Calculated properties

O (No. 63) / vdW-DF3-opt1 / volume: 11.1 Å^3/atom
ZrTiPbS2 (No. 63) / SevenNet-l3i5 (machine-learned potential) / volume: 19.6 Å^3/atom
RbCrS2 (No. 160) / DFT-r2SCAN / volume: 21.7 Å^3/atom
ZrCuGa2 (P4/nmm) / DFT-HSE06 / volume: 16.7 Å^3/atom
CrFePt2Pd2Cu2 (No. 21) / PET-OMat-S (machine-learned potential) (remark: not the ground state) / volume: 14.0 Å^3/atom
Rb2ZrCl2Br4 (No. 12), -2% uniaxial strain along [010] / DFT-PBEsol / volume: 31.2 Å^3/atom
Na2YAuI5Br (No. 1) / r²SCAN+D3(BJ)-ATM / volume: 36.3 Å^3/atom
Co2C (No. 58) / MACE-MPA-0 (machine-learned potential) / volume: 9.2 Å^3/atom; vs measured: volume = 9.38 Å³/atom (diffraction)
InGeGaTe3 (No. 5) / DFT (LDA) / volume: 26.1 Å^3/atom
Ba2SeTe (No. 166) / PET-OMat-S (machine-learned potential) / volume: 40.8 Å^3/atom
AgCuPS4 (No. 82), -3% biaxial strain in the (001) plane / DFT-PBEsol / volume: 20.5 Å^3/atom
MgMoRuIr (No. 216) / DFT-PBEsol / volume: 14.5 Å^3/atom
Sr2Pt2Si5Ge (No. 38) / DFT-HSE06 / volume: 18.7 Å^3/atom
GaPSSe3 (No. 1) / DFT-PBEsol / volume: 24.6 Å^3/atom
B2 RuAl (Pm-3m), -4.5% uniaxial strain along [111] / CHGNet 0.3.0 (machine-learned potential) / volume: 13.3 Å^3/atom; vs measured: unstrained RuAl (Pm-3m): volume = 13.39 Å³/atom (diffraction)
V6Mo3Al2Zn (No. 71) / DFT-PBEsol / volume: 13.8 Å^3/atom
InGaAl2Sb4 (No. 82) / HISS / volume: 30.1 Å^3/atom
ScAgAu (No. 107) / DFT-HSE06 / volume: 18.5 Å^3/atom
Ba2RuH6 (No. 225) / PET-OMat-S (machine-learned potential) / volume: 14.7 Å^3/atom
In2BiSb (No. 115) / DFT-HSE06 / volume: 36.7 Å^3/atom
AgZnGaTe3 (No. 1) / DFT (LDA) / volume: 28.7 Å^3/atom
Sc8Zr2ZnHg (I4/mmm), +1% uniaxial strain along [110] / DFT-HSE06 / volume: 23.5 Å^3/atom
Co3NiRu4 (No. 229) / DFT (LDA) / volume: 11.7 Å^3/atom
Ba6SrCa2Zn3 (No. 35) / HISS+SOC / volume: 46.4 Å^3/atom
Ca2NbO3 (No. 12) / DFT-PBEsol / volume: 12.1 Å^3/atom
Sc2Te3 (No. 15) / DFT-r2SCAN / volume: 30.3 Å^3/atom; vs measured: Sc2Te3 (Fddd): volume = 29.41 Å³/atom (298 K, diffraction)
Zr2RuVN4 (No. 156) / DFT-r2SCAN / volume: 10.8 Å^3/atom
PtNi2Ge3 (No. 123) / DFT (LDA) / volume: 13.4 Å^3/atom
LiAlS2 (No. 164) / PET-MAD-S 1.6 (machine-learned potential) / volume: 15.9 Å^3/atom
In6As5N (No. 157), +1% biaxial strain in the (10-10) plane / r²SCAN+D4 / volume: 25.9 Å^3/atom
NiPtAl2 (No. 225) / DFT-PBEsol / volume: 13.1 Å^3/atom
SnGe (P63mc), -1% uniaxial strain along [0001] / DFT-PBEsol / volume: 28.4 Å^3/atom